Computed values

Calculations on AlB₇As₈ in Imm2, orthorhombic with PET-OMat-S+D3(BJ) (machine-learned potential) yield a formation enthalpy of 0.56 eV atom⁻¹.
With GGA-PBE, we obtain for Al₄PN₂Sb in P3m1, trigonal (remark: without LO-TO splitting) a highest phonon wavenumber at q = 0 (without LO–TO splitting) of 739 cm⁻¹.
Calculations on Zr₃Si₃N₈ in R3, rhombohedral with MACE-MPA-0 (machine-learned potential) yield a cell volume per atom of 11.9 A^3/atom.
Calculations on Ge₂Sb₂SeSTe₃ in Cm, monoclinic (under an applied pressure of 2 GPa) with GGA-PBEsol yield a cell volume per atom of 26.5 A^3/atom.
With GGA-PBE, we obtain for a sheet of GeSe2 (+1.6% biaxial strain in its plane) a strain energy per atom of 3.412 meV atom⁻¹ and a mean in-plane 2D stress (positive = tensile) of 1.237 N/m.
With MACE-MPA-0 (machine-learned potential), we obtain for FePd₃B₄ in Cm, monoclinic a lowest zone-center optical phonon frequency (negative if imaginary) of 38.42 cm⁻¹.
With PET-MAD-S 1.6 (machine-learned potential), we obtain for ZrSiC₂ in Cm, monoclinic a cell volume per atom of 12.2 A^3/atom.
In the lab, unstrained GaAs (F-43m) shows a highest zone-centre phonon of 269 cm⁻¹ (far-infrared ellipsometry). Calculations on zinc-blende GaAs in F-43m (-1.5% uniaxial strain along [111]) with revPBE (remark: without LO-TO splitting) yield a highest phonon wavenumber at q = 0 (without LO–TO splitting) of 258 cm⁻¹.